[PBEsol] Sr2GeS3 in C2/c: hole mass (harmonic mean over directions) = 1.043 m_e, highest zone-centre vibration of the computed cell = 249.8 cm⁻¹
[PBEsol] Ca3HfTiMnO9 in P3m1: formation energy = -3.0 eV per atom
[HISS] Ta6WPd in I4/mmm: density of states within about 0.2 eV of the Fermi level = 0.368 states/eV per atom, shear modulus (Hill average) = 91.60 GPa, Young's modulus (Hill average) = 242.8 GPa, elastic constant C11 = 382.3 GPa, elastic constant C12 = 167.0 GPa, elastic constant C13 = 188.4 GPa
[HSE06@PBE] Pb2BiTaO6 in C2/m, -2% biaxial strain parallel to (100): calculated band gap = 2.7 eV
[r2SCAN] Hf3GeO in Cmcm, +2.4% uniaxial strain along [100]: density of states within about 0.2 eV of the Fermi level = 0.303 states/eV per atom, energy relative to the unstrained cell = 4.932 meV/atom, uniaxial stress, positive in tension = 4.093 GPa
[HSE06] VAu2 in Immm (remark: not the ground state; doubtful: it relaxed to a cell whose proportions differ from the given one's by over 8%): net magnetic moment = 0.9 μB per atom
[HSE06] ordered Hg0.5Cd0.5Te0.5Se0.5 in P4/mmm: calculated band gap = 0.0 eV
[HSE06] ScRuZn5 in P4/mmm: bulk modulus = 86 GPa
[HSE06] Fe2NiB in I-4, -0.5% [001] uniaxial strain: calculated band gap = 0.0 eV
[r2SCAN] Pb2TiSnO6 in Fm-3m: volume = 13 Å³ per atom
[HSE06] Li5AsO5 in C2/m: density = 3.321 g/cm³, mean distance to the nearest neighbour = 1.884 Å, lattice constant a = 9.308 Å, lattice constant b = 3.861 Å, lattice constant c = 5.572 Å, β of the conventional cell = 108.8 °
[HSE06+D3] C9H8ClNO3 in P-1, at 1.5 GPa: volume = 10 Å³ per atom [measured: C9H8ClNO3 (P-1) at ambient pressure: volume 10.76 Å³/atom (120 K, diffraction)]
[HISS] Ba3Cu2P4 in C2/m, in the Ba3Ag2P4 lattice: density of states within about 0.2 eV of the Fermi level = 0.154 states/eV per atom
[PBEsol] MoPt2-type VPt2: formation energy = -0.6 eV per atom [measured: formation enthalpy -111.6 kJ/mol (direct synthesis calorimetry at 1473 K)]
[BLYP] AgCuHgSnTe4 in I-4: calculated band gap = 0.0 eV
[r2SCAN] BiTe in Fm-3m: lattice constant a = 6.468 Å, density = 8.261 g/cm³, mean distance to the nearest neighbour = 3.234 Å, shortest distance from Bi to another atom = 3.234 Å [measured: a = 6.47 Å (halite, 298 K); BiTe (tsumoite, hexagonal, P-3m1): density 8.16 g/cm³]